Calculated properties

CoSi [Pnma] | r2SCAN | atomic volume: 11.3 Å^3/atom
RbLiWO4 [I-4], -3.6% uniaxial strain along [001] | r2SCAN0 | atomic volume: 18.1 Å^3/atom
Sn5Ge4Si3 [P3m1] | PET-OMAD-S (machine-learned potential) | atomic volume: 26.6 Å^3/atom
ScGeIO6 [P312] | PBEsol | atomic volume: 12.9 Å^3/atom
FeO [P42/mmc] | MS-B86bl (remark: not the ground state) | atomic volume: 10.3 Å^3/atom; vs observed: FeO (R-3m): volume 10.05 Å³/atom (10 K, diffraction)
GeSi7 [Cm], -2.4% biaxial strain in the (001) plane | GFN1-xTB (tight binding) | atomic volume: 21.6 Å^3/atom
CuNb2Sb3 [P-4m2], +0.75% uniaxial strain along [001] | r2SCAN+SOC | atomic volume: 19.9 Å^3/atom
CuBS2 [I-42d], +3% biaxial strain in the (110) plane | r2SCAN+D3(BJ) | atomic volume: 14.5 Å^3/atom
HfRh6Ga [P4/mmm] | PET-OMat-S (machine-learned potential) | atomic volume: 14.8 Å^3/atom
AgHSe [Aem2], +2% biaxial strain in the (100) plane | SCAN+rVV10 | atomic volume: 20.3 Å^3/atom
Nb8Hf [I4/mmm] | LDA | atomic volume: 17.5 Å^3/atom
VCu [P21/m] | PET-MAD-S 1.6 (machine-learned potential) (remark: doubtful: it relaxed to a cell whose proportions differ from the given one's by over 8%) | atomic volume: 12.3 Å^3/atom